DFT results

BaOsF6 in R-3, No. 148 / r2SCAN / formation enthalpy -2.83 eV per atom
Ta6FeSb2 in P-62m, No. 189 / HISS / near-Fermi-level density of states (DOS, window half-width ≈ 0.2 eV) 0.389 states/eV per atom
AgSe2O5 in C2/c / optPBE-vdW / average volume per atom 16.0 Å3/atom
V2MoO8 in Cmm2, No. 35, uniaxial [100] strain of +0.75% / r2SCAN / computed E_g 1.08 eV
CH2ClI in Pna2_1, No. 33, -1% equibiaxial strain in (001) / r2SCAN+D3(BJ) / average volume per atom 19.6 Å3/atom; vs expt.: unstrained CH2ClI (Pna21): volume 20.71 Å³/atom (180 K, diffraction)
La3Zn4Sn2 in C2/m, No. 12 / PET-OMat-S (machine-learned potential) (remark: without LO-TO splitting) / highest-frequency Γ mode without LO–TO splitting 178 1/cm
chalcopyrite cadmium germanium arsenide, at a pressure of 0.5 GPa / HSE06 / computed E_g 0.53 eV; vs expt.: CdGeAs2 (chalcopyrite, I-42d) at ambient pressure: band gap 0.53 eV (298 K)
FeMn2Ni in P2/m, on the lattice of FePd2Ni / r2SCAN / near-Fermi-level density of states (DOS, window half-width ≈ 0.2 eV) 0.794 states/eV per atom / mean carrier speed at the Fermi energy 3.103 10⁵ m/s / near-E_F spin polarization -59.78 % / largest atomic spin magnetic moment 3.650 μ_B